Simulation summary

## B11 ZrAg, at 3 GPa
r2SCAN meta-GGA results
average volume per atom: 20 Å^3/atom
expt.: ZrAg (P4/nmm) at ambient pressure: volume = 19.85 Å³/atom (diffraction)

## ordered Cd₀.₂₅Hg₀.₇₅S [No. 215]
DFT (PBE) results
average volume per atom: 27 Å^3/atom

## Cr3Si-type Mo₃Os
r2SCAN meta-GGA results
average volume per atom: 15 Å^3/atom
expt.: volume = 15.34 Å³/atom (diffraction)

## BN [Fmm2], -1% biaxial strain in the (010) plane
DFT-LDA results
average volume per atom: 9 Å^3/atom
expt.: unstrained BN (F-43m): volume = 5.91 Å³/atom (diffraction)